Simulation summary

1. Ge3O8Si [No. 71]: PBEsol mean atomic volume 9 Å3/atom
2. Ag3Zn5 [No. 65]: HSE06 (remark: doubtful: it includes the strain energy of another functional's geometry) ΔE_f 0.0 eV/atom
3. NiAs-type MgSe [P63/mmc], +0.75% biaxial strain in the (0001) plane: r2SCAN a-axis lattice constant 3.870 Å, c 6.386 Å, density 4.141 g/cm³, mean nearest-neighbor separation 2.746 Å, shortest Mg nearest-neighbour distance 2.746 Å, largest Mg–ligand distance in the first coordination shell 2.746 Å [experiment: unstrained MgSe (rock salt, Fm-3m): density 4.21 g/cm³]
4. PbS8Sn3 [No. 148]: PBEsol G_H 5.00 GPa, polycrystalline Young's modulus (Hill) 14.45 GPa, highest Γ-point phonon frequency of the simulation cell 460.6 1/cm, Poisson's ratio ν_H in the Hill approximation 0.445, polycrystalline longitudinal sound velocity 3.371 km s⁻¹, transverse elastic wave velocity in the polycrystal 1.064 km s⁻¹
5. Ag2CuMg3 [No. 123]: r²SCAN+SOC ΔE_f -0.2 eV/atom
6. AgSn2 [No. 225], +1.6% biaxial strain in the (111) plane: vdW-DF lowest Γ-point phonon frequency excluding acoustic modes (imaginary reported as negative) 66.21 1/cm
7. AgBr3 [R-3m]: LDA (remark: doubtful: it relaxed to a cell whose proportions differ from the given one's by over 8%) mean atomic volume 28 Å3/atom
8. CdPb3SSeTe2 [No. 8]: rev-vdW-DF2 (remark: doubtful) electron band mass 0.25 m₀
9. BrILaO2Y [No. 44]: LDA mean atomic volume 22 Å3/atom
10. Al6As5P [No. 21]: r2SCAN ΔE_f -0.6 eV/atom
11. half-Heusler GeIrNb, +3% uniaxial strain along [111], other dimensions held: rSCAN calculated minimum direct band gap 1.348 eV
12. GaAlAs2 [Pmm2]: PET-OMAD-S (machine-learned potential) G_H 36.68 GPa, polycrystalline Young's modulus (Hill) 92.70 GPa, Poisson's ratio ν_H in the Hill approximation 0.264, calculated Vickers hardness (empirical relation) 5.538 GPa, polycrystalline longitudinal sound velocity 5.049 km s⁻¹, transverse elastic wave velocity in the polycrystal 2.860 km s⁻¹
13. α-aluminum arsenate, +1.5% biaxial strain in the (0001) plane: r2SCAN lowest Γ-point phonon frequency excluding acoustic modes (imaginary reported as negative) 48.61 1/cm
14. Al2CoPt2RuTi2 [No. 21]: r2SCAN mean atomic volume 14 Å3/atom
15. AlAu2BSe4 [No. 82]: PBEsol ΔE_f -0.2 eV/atom
16. FeLu2Mn3 [No. 166]: SevenNet-0 (machine-learned potential) second-order elastic constant C44 20.05 GPa, Poisson's ratio ν_H in the Hill approximation 0.415, polycrystalline longitudinal sound velocity 3.445 km s⁻¹, transverse elastic wave velocity in the polycrystal 1.315 km s⁻¹, θ_D from elastic constants 180.1 K
17. K3SSc3Se2Te3 [No. 8], +1.6% uniaxial strain along [100]: r2SCAN ε_s 15
18. AsTeY2 [No. 166]: HSE06 ΔE_f -1.8 eV/atom
19. WC-type niobium nitride [No. 187], at 2.5 GPa: r²SCAN+rVV10 density of states within about 0.2 eV of the Fermi energy 0.091 states/eV per atom
20. wurtzite InP [P63mc], -0.8% biaxial strain in the (11-20) plane: WC mean atomic volume 25 Å3/atom [experiment: unstrained InP (F-43m): volume 25.27 Å³/atom (diffraction)]
21. BePb3S4 [I-42m]: HLE17 calculated minimum direct band gap 1.224 eV
22. As3In5P2 [No. 119]: MACE-MPA-0 (machine-learned potential) incompressibility 59 GPa
23. AlGaIn2P4 [No. 156]: LDA calculated minimum direct band gap 0.605 eV
24. Na3In3Se2S4 [C2/m]: r2SCAN ΔE_f -1.1 eV/atom